DFT results

CHGNet 0.3.0 (machine-learned potential) predicts that rock-salt CNb in Fm-3m (at 1.5 GPa) has a volume per atom of 11 Å3/atom. In experiments on CNb (Fm-3m) at ambient pressure, the volume is 11.16 Å³/atom (diffraction).
DFT-PBE gives O5V2 in I4/mmm a volume per atom of 16 Å3/atom. In the lab, O5V2 (Pmmn) shows a volume of 12.91 Å³/atom (diffraction).
PET-OMAD-S (machine-learned potential) predicts that ordered Si0.5Ge0.5 in Imm2 ((010) in-plane biaxial strain of -0.5%) has a volume per atom of 21 Å3/atom.
DFT-r2SCAN predicts that InGaAlP3 in P3m1 (+1% biaxial strain in the (0001) plane) has a volume per atom of 22 Å3/atom.
PET-OMat-S (machine-learned potential) predicts that Li2O3Te in Cc ((100) in-plane biaxial strain of +0.5%) has a volume per atom of 13 Å3/atom. As measured, unstrained Li2O3Te (C2/m) has a volume of 27.53 Å³/atom (diffraction).
PBE+D3(BJ) predicts that Mo3ReS5Se3 in P3m1 ((0001) in-plane biaxial strain of -0.8%) has a volume per atom of 18 Å3/atom.
rigid-ion Morse (force field) gives BaO6SrTi2 in P4/mmm (under uniaxial strain of -0.5% in the [001] direction) a volume per atom of 12 Å3/atom.
DFT-PBE predicts that HfTi3VN5 in Cm (+1% biaxial strain in the (100) plane) has a volume per atom of 10 Å3/atom.
PBEsol+D3(BJ) gives BGaP2 in R3m ((0001) in-plane biaxial strain of +1.6%) a volume per atom of 16 Å3/atom.
optB86b-vdW predicts that AlBN2 in P-6m2 has a volume per atom of 11 Å3/atom.
GFN1-xTB (tight binding) predicts that Co2NiSi6 in P-3m1 (-0.5% biaxial strain in the (0001) plane) has a volume per atom of 14 Å3/atom.
DFT-r2SCAN predicts that CeB6 in Pm-3m has a volume per atom of 10 Å3/atom. In the lab, CeB6 (Pm-3m) shows a volume of 10.16 Å³/atom (338 K, diffraction).